[DFT-PBEsol] Ni3Fe (I4/mmm): density = 9.099 g/cm³, mean distance to the nearest neighbour = 2.463 Å, lattice constant a = 3.483 Å, lattice constant c = 6.976 Å, shortest distance from Ni to another atom = 2.463 Å
[DFT-PBEsol] K2ZnHgBr6 (P4/mmm), at 4.5 GPa: lattice constant a = 5.159 Å, lattice constant c = 10.30 Å, density = 4.988 g/cm³, mean distance to the nearest neighbour = 2.717 Å, mean distance from the Zn site to its 6 nearest neighbours = 2.528 Å
[PBE0@PBE] Li2ClF (P4/mmm): calculated band gap = 8.68 eV
[HSE06@PBE] SnSSe (Cm), +1.6% biaxial strain in the (001) plane, other dimensions held: calculated band gap = 1.40 eV; vs lab value: SnSSe (alloy, P-3m1): band gap 1.59 eV (nanostructure, diffuse reflectance)
[SevenNet-0 (machine-learned potential)] PdNiGeSi (P4mm): energy of formation = -0.34 eV/atom
[revTPSS] LaScNiO4 (I4mm): density of states within about 0.2 eV of the Fermi level = 0.287 states/eV per atom, spin polarisation near the Fermi level = -55.73 %, largest spin moment on one atom = 0.463 μB
[DFT (LDA)] Sn3SO6, two-dimensional crystal: electron affinity = 3.64 eV
[DFT-PBE] t-ZrO2, -1.5% biaxial strain in the (100) plane: lattice constant c = 5.201 Å, density = 6.015 g/cm³, mean distance to the nearest neighbour = 2.079 Å, shortest distance from O to its first shell of neighbours = 2.071 Å, longest distance from O to its first shell of neighbours = 2.096 Å, strain normal to the (100) plane = 1.193 %; vs lab value: unstrained ZrO2 (P42/nmc): a = 3.592, c = 5.179 Å (diffraction); unstrained ZrO2 (tetragonal, P42/nmc): density 6.1 g/cm³ (theoretical density)
[vdW-DF-cx] Cu2V3S6Te (P-62m): lowest optical phonon at the zone centre (negative if imaginary) = -44.50 cm⁻¹
[HSE06@PBE] In2Ga4P5As (Cm), -3.6% uniaxial strain along [100]: calculated smallest direct gap = 1.457 eV
[DFT-PBEsol] HT-clinoenstatite MgSiO3: volume = 10.8 Å³/atom; vs lab value: MgSiO3 (Pbca): volume 10.42 Å³/atom (diffraction)
[TPSS] FeNbO4 (I-4m2) (remark: not the ground state): calculated band gap = 0.00 eV; vs lab value: FeNbO4 (alloy, Pbcn): band gap 2.08 eV (photoelectrochemical spectral response)
[HSE06@PBE] Al4AsPSb2 (Fmm2): calculated band gap = 1.45 eV
[DFT-PBEsol] SrZrTe6, two-dimensional crystal, +0.75% biaxial strain in its plane (remark: doubtful): work function = 4.47 eV
[DFT (LDA)] AuSn4 (Ccce), +2.4% uniaxial strain along [001], other dimensions held: density of states within about 0.2 eV of the Fermi level = 0.444 states/eV per atom, uniaxial stress, positive in tension = 2.332 GPa
[DFT-r2SCAN] Ag2Te (Cmce): energy of formation = -0.05 eV/atom; vs lab value: Ag2Te (orthorhombic): formation enthalpy -36 kJ/mol (298 K)